Simulation summary

Task: estimate the optB86b-vdW result for mullite-type PbAlO(BO$_3$).
Answer: K$_0$ 86 GPa

Task: estimate the BEEF-vdW result for grossular (Ca$_3$Al$_2$Si$_3$O$_{12}$).
Answer: K$_0$ 151 GPa
In the lab, it shows a bulk modulus of 166.6 GPa (grossular garnet, 300 K, isothermal, from adiabatic modulus).

Q: What does AM05 give for NaCl-type CeN?
A: The total magnetic moment per atom is 0.00 μ_B/atom.

Q: What does HSE06+D3 give for cubic perovskite RbMnF$_3$?
A: The calculated smallest direct band-gap energy E$_g$,dir is 5.57 eV.

Q: What does HSE06+D3 give for B1 KF?
A: The C$_{33}$ is 83.9 GPa, the C$_{44}$ is 12.8 GPa and the C$_{66}$ is 12.8 GPa.
Experiment gives KF (Fm-3m) a C44 of 12.5 GPa (single crystal, 300 K).

Q: What does LDA give for BaGa$_2$Si$_2$O$_8$ in No. 15?
A: The optical dielectric constant is 2.90.

Q: What does r²SCAN give for rock-salt CaSe?
A: The optical dielectric constant is 5.08.
In the lab, CaSe (Fm-3m) shows an electronic permittivity of 5.1 (rock-salt).

Q: What does B3LYP give for rock-salt YN?
A: The calculated VBM–CBM gap is 1.61 eV.
Experimentally, it has a band gap of 1.5 eV.

Task: estimate the r²SCAN+rVV10 result for L21 Ru$_2$MnGa.
Answer: E$_{coh}$ 5.32 eV per atom

Q: What does r²SCANh give for spinel CdCr$_2$O$_4$ in No. 227 (remark: without LO-TO splitting)?
A: The maximum zone-center phonon frequency (no LO-TO splitting) is 708 cm^-1.
Measurements on it find a highest zone-centre phonon of 647 cm⁻¹ (cubic spinel, single crystal, 290 K, Raman scattering).

Q: What does HISS give for Ag$_3$PO$_4$ in No. 218 (with r2SCAN cell and atomic positions)?
A: The calculated VBM–CBM gap is 2.64 eV.

Q: What does PBE+D3 give for V$_2$AlC MAX phase in No. 194?
A: The longitudinal sound speed is 8.67 km s⁻¹, the transverse acoustic velocity is 5.33 km s⁻¹ and the Debye characteristic temperature is 773 K.
In the lab, V2AlC (P63/mmc) shows a longitudinal speed of sound of 7.989 km/s (polycrystal, ultrasonic speeds of sound), a transverse speed of sound of 4913 m/s (211 MAX phase) and a Debye temperature of 658 K (211 MAX phase, calorimetric).

Q: What does PBE0 give for CsYZnSe$_3$ in No. 63?
A: The E$_{form}$ is -1.64 eV per atom.

Task: estimate the MS2 result for Al$_2$SiO$_4$(OH)$_2$ in No. 62.
Answer: C$_{33}$ 287 GPa, C$_{44}$ 115 GPa and C$_{66}$ 101 GPa

Task: estimate the B3LYP result for kyawthuite (BiSbO$_4$) (remark: without LO-TO splitting).
Answer: maximum zone-center phonon frequency (no LO-TO splitting) 766 cm^-1
As measured, BiSbO4 (C2/c) has a highest zone-centre phonon of 783 cm⁻¹ (powder, Raman).

Task: estimate the r²SCAN+D3 result for perovskite KCoF3 in Pm-3m (remark: without LO-TO splitting).
Answer: maximum zone-center phonon frequency (no LO-TO splitting) 450 cm^-1
When KCoF3 (Pm-3m) is measured, the highest zone-centre phonon is 423 cm⁻¹ (at room temperature, by infrared reflectivity, on a single crystal).

Task: estimate the r²SCAN0 result for CdI2-type CoBr$_2$.
Answer: orientation-averaged shear modulus G 9.75 GPa, isotropic Young's modulus 24.4 GPa, polycrystalline Poisson's ratio ν 0.252, C$_{11}$ 69.0 GPa, C$_{12}$ 22.4 GPa and C$_{13}$ 3.4 GPa

Task: estimate the optB86b-vdW result for LuPd$_3$ in No. 221.
Answer: atomic volume 16.6 Å³ per atom
Experimentally, it has a volume of 16.43 Å³/atom (diffraction).

Task: estimate the r²SCANh result for Bi$_7$O$_5$F$_{11}$ in No. 5.
Answer: calculated smallest direct band-gap energy E$_g$,dir 5.31 eV
In the lab, Bi7O5F11 (C2) shows a band gap of 4.05 eV (UV-vis diffuse reflectance).

Q: What does B3LYP give for Cs$_2$AgSbCl$_6$ double perovskite in No. 225?
A: The calculated VBM–CBM gap is 2.77 eV.

Task: estimate the LAK result for YB$_6$ in No. 221.
Answer: length of lattice vector a 4.101 Å
When it is measured, a = 4.1 Å (cubic).

Task: estimate the vdW-DF2 result for fluorite CdF$_2$ (remark: without LO-TO splitting).
Answer: maximum zone-center phonon frequency (no LO-TO splitting) 286 cm^-1
When CdF2 (Fm-3m) is measured, the highest zone-centre phonon is 315 cm⁻¹ (300 K, Raman scattering).

Q: What does PBE0 give for β-K$_3$AlF$_6$?
A: The length of lattice vector a is 13.404 Å and the cell length c is 8.640 Å.

Task: estimate the rVV10 result for Cs in No. 229 (remark: from a calculation that gave no moduli).
Answer: C$_{11}$ 2.7 GPa, C$_{12}$ 2.4 GPa, C$_{13}$ 2.4 GPa, C$_{33}$ 2.7 GPa, C$_{44}$ 1.7 GPa and C$_{66}$ 1.7 GPa
Experimentally, it has a C11 of 2.47 GPa (bcc), a C12 of 2.08 GPa (0 K) and a C44 of 1.48 GPa (bcc, single crystal, 78 K).

Task: estimate the B3LYP result for B20 RuGe.
Answer: E$_{form}$ -0.28 eV per atom

Task: estimate the optB86b-vdW result for Fe$_3$Al$_2$Si$_4$ in No. 63.
Answer: local spin moment on Fe 0.00 μ_B

Q: What does G₀W₀@r²SCAN, plus r²SCAN's shift by spin-orbit coupling give for OsSb2 in Pnnm (on the r2SCAN structure)?
A: The calculated VBM–CBM gap is 0.73 eV.
As measured, it has a band gap of 0.2 eV.

Q: What does r²SCAN give for TbPO4 in I41/amd?
A: The optical dielectric constant is 3.13.

Q: What does r²SCAN give for Hf$_3$Ge$_2$ in No. 127?
A: The E$_{form}$ is -0.77 eV per atom.

Task: estimate the r²SCAN+D3 result for Rh$_2$Si in No. 62.
Answer: local spin moment on Rh 0.00 μ_B

Q: What does r²SCAN give for 1T-TiSe$_2$ in No. 164?
A: The E$_{coh}$ is 4.54 eV per atom.
Experimentally, it has a cohesive energy of 4.49 eV per atom (heats of formation).

Q: What does HSE06, corrected for spin-orbit coupling give for chalcopyrite AgGaTe$_2$?
A: The E$_{form}$ is -0.40 eV per atom.
As measured, it has a formation enthalpy of -140.2 kJ/mol, or -0.3633 eV/atom.